DFT-r2SCAN run on RhZrMg (space group Pnma) finished: lattice constant a = 5.609 Å, b-axis length = 4.732 Å, length of lattice vector c = 8.211 Å, density = 6.657 g cm⁻³, average nearest-neighbour interatomic distance = 2.667 Å, shortest nearest-neighbor distance = 2.666 Å
SevenNet-0 (machine-learned potential) run on MoCo5 (space group R-3c), neutral Mo vacancy, 36-atom cell, Mo-rich finished: energy of formation = 1.98 eV
PET-OMAD-S+D3(BJ) (machine-learned potential) run on In₂Al₃AgSe₈ (space group P-4) finished: compression modulus = 39 GPa
r²SCAN+D3(BJ) run on Ga₈TeSe₅S₂ (space group P1), Cd-for-Ga substitution (Cd_Ga) (site 6 of 8), 1 out of 16 (remark: doubtful: the moment doesn't fit the electron count, so bands are partly filled on this k-mesh) finished: calculated largest energy gap near the Fermi level = 0.522 eV, calculated E_LUMO − E_HOMO = 0.000 eV
MS2 run on hafnon (HfSiO₄) finished: mean atomic volume = 10.7 Å^3/atom [experiment: volume 10.73 Å³/atom (diffraction)]
r²SCAN+D4 run on CdCaI₄ (space group C2/m), neutral O interstitial defect (Oᵢ), 36 atoms per supercell, pure elements as reference finished: energy of formation = -0.45 eV
AM05 run on Al₂CaO₄ (space group P2₁/m), Sn-for-Al substitution (Sn_Al) (site 1 of 2), 1 out of 8 (remark: doubtful: it includes the strain energy of another functional's geometry) finished: energy of substitution = 6.16 eV
DFT-HSE06 run on (110)-oriented TlFrCl₃ surface (space group Fm-3m), thickness t = 15.6 Å finished: calculated min. direct gap = 2.397 eV
DFT-r2SCAN run on Ag₅Pt₅Sr₂ (space group Pmmm), Ni-for-Pt substitution (Ni_Pt) (next to 5 Ag and 3 Pt), 1 out of 10 finished: energy of substitution = 0.97 eV
OFR2 run on Au₃Pt (space group Pmm2), neutral Au-site vacancy (V_Au) (site 3 of 3), supercell of 32 atoms finished: density of states within about 0.4 eV of the Fermi energy = 0.462 states/eV per atom
DFT-HSE06 run on Al₅Rh₄Nb (space group P4/mmm) finished: calculated electronic band gap = 0.00 eV
DFT-r2SCAN run on La₂SeSTe₄, neutral Se-site vacancy (V_Se) in a sheet, supercell of 32 atoms (remark: doubtful) finished: work function Φ = 4.61 eV
DFT-HSE06 run on Co₂Fe₇ (space group P-3m1) finished: calculated electronic band gap = 0.00 eV
DFT-r2SCAN run on SnScGe₂ (space group Cmcm) (remark: doubtful: the cell and its end members may not have kept one structure) finished: enthalpy of mixing ΔH_mix from the P63/mmc end members ScGe₃ and ScSn₃ = 0.546 meV atom⁻¹
vdW-DF3-opt1 run on 1T-TiTe₂ (space group P-3m1), Au-for-Ti substitution (Au_Ti), 1 out of 9 finished: energy of substitution = 2.86 eV
DFT-HSE06 run on Ca4Pd2Au (space group R-3m), neutral Pd vacancy, 28-atom cell finished: density of states within about 0.4 eV of the Fermi energy = 0.428 states/eV per atom
MACE-MPA-0 (machine-learned potential) run on ZnCd₅S₂Se₄ (space group P31m), neutral S antisite on the Cd site (S_Cd) (next to 1 S and 3 Se), 36 atoms per supercell, pure elements as reference finished: energy of formation = 2.79 eV
DFT-r2SCAN run on GaTi₃CN (space group P-3m1), neutral Ti-site vacancy (V_Ti) (next to 3 N), supercell of 48 atoms finished: mean outward displacement of first-shell atoms from the defect site = 0.067 Å, largest atomic shift in the host crystal = 0.085 Å
DD-r²SCANH run on CdZn6O7 (space group C2), neutral O vacancy (site 3 of 4), 28-atom cell finished: calculated largest energy gap near the Fermi level = 2.910 eV, calculated E_LUMO − E_HOMO = 2.910 eV
DFT (LDA) run on (101)-oriented Rh₅NbMg₄ surface (space group P4/mmm), thickness t = 12.2 Å (remark: doubtful: it includes the strain energy of another functional's geometry) finished: surface energy = 2.36 J m⁻²
vdW-DF-cx run on (110)-oriented PtLa₂N₂ surface (space group I4/mmm), thickness t = 10.5 Å (remark: doubtful: it includes the strain energy of another functional's geometry) finished: surface energy = 1.03 J m⁻²
optB86b-vdW run on IrCr₃V₄ (space group P4/mmm), Hf-for-vanadium substitution (Hf_V), 1 out of 16 (remark: doubtful: it includes the strain energy of another functional's geometry) finished: energy of substitution = 0.75 eV
DFT-PBEsol run on (110)-oriented Zn₂Pd₃Nb surface (space group P4/mmm), thickness t = 8.0 Å finished: calculated electronic band gap = 0.00 eV
SOGGA run on Co₇V (space group P-6m2), neutral vanadium antisite on the Co site (site 2 of 3), 24-atom supercell, V-rich conditions (remark: doubtful: it includes the strain energy of another functional's geometry) finished: energy of formation = -0.10 eV